With r2SCAN, we obtain for a neutral vacancy on the Mg sublattice (VMg) (site 3 of 3) in InMg₅ (Cmmm, #65) (36-atom cell) an average outward movement of the atoms coordinating the defect site of -0.028 Å and a maximum host-atom displacement of 0.113 Å.

With HSE06, we obtain for an As dopant on a Se site (AsSe) in Pb₂SeTe (R3m, #160) (1 in 7) a calculated maximum bandgap in the neighbourhood of the Fermi energy of 1.022 eV and a calculated E_LUMO − E_HOMO of 0.000 eV. Experiment gives undoped PbSe0.5Te0.5 (alloy, Fm-3m) a band gap of 0.3 eV (300 K, optical gap).

Calculations on a neutral Mo-on-Te antisite (site 1 of 4) in TiMo3Te8 (Cm) (24-atom cell, from the pure elements) with rVV10 yield a defect formation energy of 3.35 eV.

Calculations on the (11-20) surface of IrCo2Pt (R-3m) (4.0 Å film) with HSE06 (remark: doubtful) yield a WF of 4.16 eV.

With MACE-MPA-0 (machine-learned potential), we obtain for a Pt dopant on a Ge site (PtGe) in L12 GeNi₃ (1 in 8) a substitution energy E_sub of 1.06 eV.

Calculations on Bi₂HfMgPt₂ (Fdd2, #43) with HSE06 yield a calculated E_LUMO − E_HOMO of 0.058 eV.

With r2SCAN, we obtain for Bi substituting for Mg in rutile MgF2 (P42/mnm) (1 in 8) a total spin magnetic moment of the cell of 1 μ_B.

Calculations on InGa4AlAs5N (P3) with SCAN+rVV10 (remark: doubtful: it includes the strain energy of another functional's geometry) yield a formation energy per atom of -0.34 eV per atom.